Calculated properties

crystal; symmetry; case; method; remark; result; measured
MnFeTe2; P-3m1; +1% biaxial strain in (0001), no Poisson relaxation; GGA-PBE; -; "density of states within about 0.2 eV of the Fermi level 0.534 states/eV per atom; spin polarisation near the Fermi level 21.43 %; largest spin moment on one atom 3.381 μB"; -
NbReS2Se2; P-6m2; -; LDA; -; volume 19 Å³ per atom; -
ferroelectric LiTaO3; -; uniaxial strain ε = -0.8% along [0001]; PET-OMat-S (machine-learned potential); -; volume 11 Å³ per atom; unstrained LiTaO3 (R3c): volume 10.57 Å³/atom (293 K, diffraction)
PbZnTe2; R-3m; -; SevenNet-0 (machine-learned potential); -; volume 29 Å³ per atom; -
Zr2CSn MAX phase; P63/mmc; -0.75% biaxial strain in the (0001) plane; PET-OMat-S (machine-learned potential); -; "energy relative to the unstrained cell 1.642 meV/atom; mean in-plane stress, positive in tension -1.952 GPa"; -
TaNbC2; R-3m; +3% biaxial strain in (0001), no Poisson relaxation; PET-MAD-S 1.6 (machine-learned potential); without LO-TO splitting; top optical phonon 603 cm⁻¹; -
TlAg2I3; Cmcm; -; HSE06@PBE; -; computed smallest direct gap 2.942 eV; -
TaMnGe4; C2/m; -; GGA-PBEsol; -; "density of states within about 0.2 eV of the Fermi level 0.396 states/eV per atom; spin polarisation near the Fermi level 10.29 %; largest spin moment on one atom 1.353 μB"; -
HfNF; F-43m; -2.4% uniaxial strain along [111]; HSE; -; computed smallest direct gap 5.565 eV; -
SnSiC2; P3m1; -; LDA; -; bulk modulus 180 GPa; -
B82 Ni2In; -; under 3 GPa pressure; r²SCAN; -; change in volume -1.823 %; -
GePbCSn; P-4m2; -2.4% biaxial strain in (001), no Poisson relaxation; GGA-PBE; -; mean in-plane stress, positive in tension -3.557 GPa; -
Ge5C3; P-43m; -; LDA; -; lowest optical phonon at the zone centre (negative if imaginary) 150.8 cm⁻¹; -
TiGe2TaO6; Fm-3m; -; AM05; -; density of states within about 0.2 eV of the Fermi level 0.432 states/eV per atom; -
Sc4InAlN6; Cm; -; PET-OMAD-S (machine-learned potential); -; bulk modulus 205 GPa; -
WGe2; I4/mmm; at 4.5 GPa; GGA-PBE; -; "density of states within about 0.2 eV of the Fermi level 0.297 states/eV per atom; mean Fermi velocity 4.700 10⁵ m/s"; -
Hf2Ta3C5; R-3m; +1% biaxial strain in the (0001) plane; r²SCAN; -; density of states within about 0.2 eV of the Fermi level 0.252 states/eV per atom; -
Ga2PN; P-4m2; -; LAK; -; volume 16 Å³ per atom; -
La2AlAs3; P-6m2; under 1 GPa pressure; GGA-PBE; -; volume 26 Å³ per atom; -
zinc-blende GaN; F-43m; at 4 GPa; SevenNet-0 (machine-learned potential); -; volume 11 Å³ per atom; GaN (P63mc) at ambient pressure: volume 11.52 Å³/atom (diffraction)
cubic PbHfO3; Pm-3m; -; LDA; -; volume 14 Å³ per atom; PbHfO3 (Pbam): volume 14.10 Å³/atom (100 K, diffraction)
MoAg; P4/nmm; -; GGA-PBEsol; -; "density of states within about 0.2 eV of the Fermi level 0.756 states/eV per atom; mean Fermi velocity 4.056 10⁵ m/s"; -
Li2NiCo3O8; R3m; under 6 GPa pressure; GGA-PBE; -; "lattice constant a 5.613 Å; lattice constant c 13.83 Å; density 4.983 g/cm³; mean distance to the nearest neighbour 1.859 Å; shortest distance from Li to its first shell of neighbours 1.877 Å; longest distance from Li to its first shell of neighbours 1.994 Å"; -
Cd6SeS2Te3; P31m; -; r²SCAN; -; energy of formation -0.6 eV per atom; -
cubic InN; -; (001)-plane biaxial strain: -0.8%; GGA-PBEsol; -; volume 15 Å³ per atom; unstrained InN (P63mc): volume 15.39 Å³/atom (diffraction)
Sn2Si3Ge5; I-4m2; uniaxial strain ε = -0.8% along [110]; GFN1-xTB (tight binding); -; "energy relative to the unstrained cell 0.320 meV/atom; uniaxial stress, positive in tension -0.517 GPa"; -
MgTm4Fe; F-43m; -; GGA-PBE; -; volume 25 Å³ per atom; -
W3Ta5; Cmm2; at the lattice parameters of W3Mo5; r²SCAN; -; density of states within about 0.2 eV of the Fermi level 0.746 states/eV per atom; -
HfO2; P42/nmc; (001)-plane biaxial strain: -1%; CHGNet 0.3.0 (machine-learned potential); without LO-TO splitting; top optical phonon 657 cm⁻¹; unstrained HfO2 (monoclinic, P21/c): highest zone-centre phonon 774 cm⁻¹ (highest Raman-active mode, Raman spectroscopy)
PbTiO3; Amm2; on the lattice of PbZrO3; SevenNet-0 (machine-learned potential); -; lowest optical phonon at the zone centre (negative if imaginary) -195.5 cm⁻¹; -
IrPdSi2; Pmn21; (001)-plane biaxial strain: +1.5%; GGA-PBE; -; volume 15 Å³ per atom; -
AuAlCl4; C2/m; under 2 GPa pressure; PBE+D3(BJ); -; mean electron mass 0.44 electron masses; -